ordered GaP₀.₅As₀.₅ (C2) (constrained to the In₂PAs lattice) was studied in PBE+rVV10L, where its calculated bandgap equals 0.00 eV. Experiment gives unstrained GaP0.5As0.5 (alloy, F-43m) a band gap of 2.0 eV (300 K). Ba2LaCu3O7 (Pmmm) (-0.8% biaxial strain in the (001) plane) was studied in DFT-PBEsol, where its calculated bandgap equals 0.00 eV. WHfN₂ (P-6m2) (pressurized to 7.5 GPa) was studied in DFT-PBE, where its calculated bandgap equals 0.00 eV. RuTaO₄ (Cmmm) (constrained to the TaNbO₄ lattice) was studied in DFT-PBE, where its calculated bandgap equals 0.00 eV. Within DFT-PBEsol, ZnHgMg₂S₄ (Cm) (constrained to the Mg₂HgZnSe₄ lattice) is found to have a calculated bandgap of 1.12 eV. TiGeO₄ (P2₁/c) was studied in rev-vdW-DF2, where its calculated bandgap equals 1.41 eV. Within PBE0, Hf₂PbSiO₈ (Pm) is found to have a calculated bandgap of 3.75 eV. Within DFT (LDA), trigonal Te (P3121) (remark: doubtful: the gap is so narrow that the bands may be crossed or inverted) is found to have a calculated bandgap of 0.03 eV. As measured, it has a band gap of 0.33 eV (0 K). Ba4Te3Se (Pm-3m) was studied in DFT-HSE06, where its calculated bandgap equals 2.11 eV. bismuth sulfide (R-3m) (+1.5% (0001) biaxial strain) was studied in PBEsol0, where its calculated bandgap equals 1.82 eV. Experimentally, unstrained Bi2S3 (Pnma) has a band gap of 1.3 eV (298 K). Within HSE06@PBE, ZnCdGe₂O₆ (R3) is found to have a calculated bandgap of 3.62 eV. Within DFT-PBEsol, BaMn2As2 (I4/mmm) (-1% biaxial strain in the (001) plane) is found to have a calculated bandgap of 0.00 eV. In experiments on unstrained BaMn2As2 (I4/mmm), the band gap is 0.86 eV (single crystal, infrared transmission).